Calculated properties

compound, symmetry, system, method, ΔEf [eV atom⁻¹], measured
monoclinic K₆Bi₂O, "C2/c, #15", -, r²SCAN+rVV10, -0.7, -
rhombohedral SnGeTeS, "R3m, #160", -, r²SCAN+rVV10, -0.2, -
monoclinic AlAsO₄, "P2/c, #13", -, r²SCAN+rVV10, -2.2, AlAsO4 (P3121): formation enthalpy = -1431.1 kJ/mol (298.15 K)
tetragonal CdBeSe₂, "P4₁2₁2, #92", -, r²SCAN+rVV10, -0.8, -
Ga16RhSn6TaO40, P1, -, r²SCANh, -2.0, -
Cu3Mg2SbO6, C2/m, -, r²SCAN, -1.7, -
CuGeO3, P-1, -, r²SCAN+U+rVV10, -1.4, -
monoclinic Li₃Tl₃Cu₂In₂S₁₀, "C2, #5", -, r²SCAN, -0.7, -
tetragonal KTaTeO₆, "P4₁, #76", -, HSE, -2.0, -
hexagonal PtGe, "P6₃/mmc, #194", -, revTPSS, -0.4, PtGe (Pnma): formation enthalpy = -90.79 kJ/mol (direct synthesis calorimetry)
rhombohedral KGa₉Sn₂O₁₆, "R-3m, #166", -, r²SCAN, -2.0, -
tetragonal NdZnAsO, "P4/nmm, #129", -, r²SCAN, -2.0, -
tetragonal CsBaCa₂Sb₂, "P4/nmm, #129", -, r²SCAN+rVV10, -1.0, -
Sc2TaN2, P4/nmm, -, r²SCAN, -1.6, -
BiSc8Te7, P-6m2, no spin, r²SCAN+rVV10, -1.3, -
TlCu9MgMnSb4S13, C2, -, HSE, -0.5, -
orthorhombic SrBe₄O₅, "Cmm2, #35", -, r²SCAN, -2.9, -
tetragonal HfZrSi, "P4/mbm, #127", -, r²SCAN, -0.8, -
tetragonal La₃Co₄Si₂B₂Br, "P4/mmm, #123", -, r²SCAN, -0.7, -
tetragonal CaAu₃Si, "P4/nmm, #129", -, r²SCAN, -0.6, -
tetragonal Fe₃Co₃B₂Te, "P4₂/mcm, #132", -, r²SCAN, -0.1, -
hexagonal K₂Nb₆P₃S₆, "P-62m, #189", -, r²SCAN, -1.2, -
monoclinic NaReO₃, "P2₁/m, #11", -, HSE, -1.6, -
VW2Ga2B4, Immm, -, r²SCAN, -0.3, -